[DFT (LDA)] AgC12 [P6/mmm]: formation enthalpy = 0.22 eV per atom
[PBE+rVV10L] LaOBiS2 [P4/nmm], ε_[110] = -0.75%, uniaxial (remark: doubtful): direction-averaged hole mass m_h (harmonic mean) = 1.503 mₑ
[DFT (LDA)] C14 Laves phase NbFe2 [P63/mmc], -4.5% (0001) biaxial strain, out-of-plane dimension fixed: electronic density of states near the Fermi level (within about 0.4 eV) = 1.220 states/eV per atom, electron spin polarization in an energy window around E_F = 4.00 %, maximum site-projected spin moment = 0.414 μ_B
[PET-MAD-S 1.6 (machine-learned potential)] Mg2La [Immm]: average volume per atom = 27.7 A^3/atom [experimental value: Mg2La (Fd-3m): volume = 28.27 Å³/atom (diffraction)]